{"formula": "rutile MgF2", "sg": "P42/mnm", "xc": "PBEsol+D3", "calculated bandgap [eV]": 6.70, "experiment": "band gap = 12.0 eV"}
{"formula": "tetragonal Al3P2Sb", "sg": "#119", "case": "(001) plane strained biaxially by -0.8%", "xc": "HSE06@PBE", "calculated bandgap [eV]": 1.51}
{"formula": "WMoC", "sg": "I41md", "xc": "revPBE", "calculated bandgap [eV]": 0.00}
{"formula": "bct indium", "xc": "DFT-PBE", "calculated bandgap [eV]": 0.00, "experiment": "band gap = 0 eV (a metal, no gap)"}
{"formula": "O3-NaRhO2", "xc": "DFT-PBE", "calculated bandgap [eV]": 1.26, "experiment": "band gap = 1.8 eV (298 K, UV-vis diffuse reflectance)"}
{"formula": "cubic LiInSi", "sg": "#216", "xc": "DFT-HSE06", "calculated bandgap [eV]": 0.53}
{"formula": "monoclinic Y2InCu3O6", "sg": "#12", "xc": "DFT-HSE06", "calculated bandgap [eV]": 3.27}
{"formula": "LiAlSi", "sg": "F-43m", "case": "at 2.5 GPa", "xc": "DFT-HSE06", "calculated bandgap [eV]": 0.65}